Calculated properties

Q: What does PBE give for orthorhombic BaCO3 [Pnma]?
A: The density is 3.792 g/cm³, the mean distance to the nearest neighbour is 1.574 Å, the lattice constant a is 7.673 Å, the lattice constant b is 9.492 Å, the lattice constant c is 4.746 Å and the mean distance from the Ba site to its 6 nearest neighbours is 2.730 Å.
Experimentally, it has a density of 4.29 g/cm³ (witherite, specific gravity) and a = 6.436, b = 5.31, c = 8.912 Å (298 K, diffraction, on the paper's own axes).

Q: What does PBEsol give for trigonal NaK3Te2O6 [P-3]?
A: The volume is 18.0 Å³ per atom.

Task: estimate the GLLB-SC result for trigonal GaInSSe [P3m1].
Answer: theoretical smallest direct gap 1.446 eV

Task: estimate the HSE06 result for monoclinic Al2B3N5 [Cm] (ε_biax = -4.5% in the (001) plane).
Answer: theoretical band gap 3.58 eV